Calculated properties

1. hexagonal niobium disilicide: DFT-PBEsol bulk modulus 188 GPa; vs observed: bulk modulus = 191.5 GPa (single crystal, resonant ultrasound spectroscopy)
2. silver gold gallium selenide AgAuGa₂Se₄ [I4̄, No. 82], +1.5% uniaxial strain along [100]: SG4 strain energy per atom 0.558 meV atom⁻¹, uniaxial stress (+ tensile, − compressive) 0.516 GPa
3. NaScPb2O6 [R3]: DFT-PBEsol bulk modulus 111 GPa
4. CrGeF₄ [C2/c, No. 15], at 3 GPa: MACE-MPA-0 (machine-learned potential) volume per atom 14 Å3/atom
5. C22H24Te4 [P-1]: DFT (LDA) calculated band gap 0.8 eV
6. Cu₇Tl intermetallic [Fm3̄m, No. 225]: GFN1-xTB (tight binding) Voigt–Reuss–Hill shear modulus 14.69 GPa, isotropic Young's modulus in the Voigt–Reuss–Hill (VRH) scheme 40.77 GPa, C11 74.41 GPa, C12 53.36 GPa, C44 18.37 GPa, ν (Hill average) 0.388
7. barium aluminum tin oxide BaAl₂SnO₆ [P4/mmm, No. 123], at 8 GPa: DFT-r2SCAN volume per atom 10 Å3/atom
8. CdSn2S3 [I4/mmm]: vdW-DF2 calculated band gap 0.0 eV
9. Pb₄MgS₂Se₃ [R3̄m, No. 166]: DFT-PBEsol (remark: doubtful: the gap is so narrow that the bands may be inverted) hole eff. mass (directional harmonic avg.) 0.117 m_e
10. Mg₂AlSbN₄ [Pmn2₁, No. 31], -0.75% uniaxial strain along [001]: DFT-r2SCAN volume per atom 12 Å3/atom
11. Fe₂Mn intermetallic [C2/m, No. 12], -1.5% uniaxial strain along [010]: MEAM (force field) strain energy per atom 0.509 meV atom⁻¹, uniaxial stress (+ tensile, − compressive) -0.854 GPa
12. Ta₃Nb₄Co₆ intermetallic [R3̄m, No. 166]: DFT-r2SCAN volume per atom 14 Å3/atom
13. distrontium divanadate [C2/m, No. 12]: sX-LDA calculated band gap 4.9 eV; vs observed: Sr2V2O7 (P-1): band gap = 2.97 eV (powder, UV-visible absorption edge)
14. W₂MnRu₃ intermetallic [P4/mmm, No. 123]: WC (remark: not the ground state; doubtful) maximum local spin moment 0.640 Bohr magnetons
15. ordered GaTe₀.₆₂₅Se₀.₃₇₅ [Pm, No. 6], Pm order with 53% unlike pairs: r2SCAN+D3(BJ) E − E(Pm order, 36% unlike pairs) -6.862 meV atom⁻¹
16. C6H11NS5 [P1]: rVV10 (remark: without LO-TO splitting) highest phonon wavenumber at q = 0 (without LO–TO splitting) 3127 cm^-1